Simulation summary

Crystal  Space group  System  measured  Method  Remark  Result
Ag2NiCr2Se6  C2/m  -  -  PBEsol+DMFT  -  largest paramagnetic-state d-shell local moment at long times 3.278 μ_B; largest instantaneous d-shell magnetic moment 3.493 μ_B
rhombohedral RbCl3  R-3m, #166  -  -  DFT-PBEsol  -  elastic constant C44 -0.02 GPa
tetragonal WSi2C3  I-4m2, #119  -  -  hybrid DFT (HSE06)  doubtful: it includes the strain energy of another functional's geometry  E_form 0.31 eV atom⁻¹
B7N4P3  Imm2  -  -  DFT (r2SCAN)  -  E_form -0.46 eV atom⁻¹
cubic MgS2(001) surface  Pa-3, #205  6.1 Å slab  -  hybrid DFT (HSE06)  -  electron affinity 2.75 eV
cubic NbMnIrAl(110) surface  F-43m, #216  8.6 Å slab  -  hybrid DFT (HSE06)  doubtful  calculated VBM–CBM gap 0.39 eV
orthorhombic ordered Cs0.6Li0.4Br  Imm2, #44  -  -  DD-PBE0  -  calculated maximum bandgap in the neighbourhood of the Fermi energy 7.019 eV; calculated occupied-unoccupied gap 7.019 eV
Sc2SbTe  P4/mmm  P substituting for Te, 1 in 8  -  vdW-DF3-opt2  -  electronic DOS in a window of about ±0.4 eV centered on the Fermi energy 0.472 states/eV per atom
orthorhombic ordered Hf0.75Zr1.25O  Imm2, #44  -  -  MACE-MPA-0 (machine-learned potential)  -  E_form -1.85 eV atom⁻¹
orthorhombic La4Au3Pb  Pmm2, #25  -  -  HSE12s  -  calculated VBM–CBM gap 0.00 eV
γ-indium monoselenide  R3m, #160  atomically thin sheet, number of layers: 3  InSe (layered, R3m): electron affinity 4.45 eV (few layers)  SCAN+rVV10  -  electron affinity 4.63 eV
monoclinic BaCuAgO2  C2/c, #15  -  -  DFT-PBEsol  -  E_form -1.24 eV atom⁻¹